According to DFT (LDA), NbCoSi [F4̄3m, #216] (lattice fixed to that of VCoSi) has a calculated minimum vertical band gap of 0.971 eV. According to hybrid DFT (HSE06), wurtzite MgSe [P6₃mc, #186] (+0.75% uniaxial strain parallel to [112̄0]) has a calculated minimum vertical band gap of 3.641 eV. Experiment gives unstrained MgSe (zincblende, F-43m) a band gap of 4.0 eV. According to hybrid DFT (HSE06), In₂Al₂N₃P [Cm, #8] (+0.5% uniaxial strain parallel to [001]) has a calculated minimum vertical band gap of 0.548 eV, an E(ε) − E(0) of 0.206 meV atom⁻¹ and a stress along the uniaxial loading direction (positive for tension) of 0.884 GPa. At the hybrid DFT (HSE06) level, InScAl3N5 [R3m] (-1.2% uniaxial strain along [0001]) shows a calculated minimum vertical band gap of 2.846 eV, an E(ε) − E(0) of 1.882 meV atom⁻¹ and a stress along the uniaxial loading direction (positive for tension) of -4.116 GPa. According to hybrid DFT (HSE06), Sr₂Ta₂O₇ [Cmcm, #63] has a calculated minimum vertical band gap of 4.424 eV. In experiments on it, the band gap is 4.5 eV. According to TASK, LuMgNO [P4/mmm, #123] (+3% biaxial (110) strain at constant perpendicular cell length) has a calculated minimum vertical band gap of 1.967 eV. At the hybrid DFT (HSE06) level, LiTaOsPb [F4̄3m, #216] shows a calculated minimum vertical band gap of 1.994 eV. At the TASK level, YBO₃ [Pnma, #62] shows a calculated minimum vertical band gap of 5.912 eV. According to hybrid DFT (HSE06), LiCuP₂ [C2/m, #12] has a calculated minimum vertical band gap of 2.202 eV. At the optB88-vdW level, Mg₃Hg₂ZnS₆ [P3m1, #156] shows a calculated minimum vertical band gap of 0.592 eV. According to DFT (LDA), Cd2Zn3S5 [R3m] has a calculated minimum vertical band gap of 1.132 eV. At the DFT (LDA) level, RbCaSbI₆ [P312, #149] (under biaxial strain of +1.5% in the (0001) plane) (remark: doubtful: it relaxed to a cell whose proportions differ from the given one's by over 8%) shows a calculated minimum vertical band gap of 2.333 eV. According to PBE0, chalcopyrite MgSiAs₂ has a calculated minimum vertical band gap of 2.465 eV. Experimentally, it has an optical gap of 1.83 eV (at an unstated temperature). According to r2SCAN+rVV10, Sn₂PbSiO₈ [Cmmm, #65] has a calculated minimum vertical band gap of 0.932 eV. According to hybrid DFT (HSE06), SrMgS2 [P4/mmm] (on the lattice of CaMgS2) has a calculated minimum vertical band gap of 3.055 eV. According to DFT (PBEsol), half-Heusler TiPtGe [F4̄3m, #216] (uniaxially strained by +1.5% along [110], zero transverse strain) has a calculated minimum vertical band gap of 1.734 eV.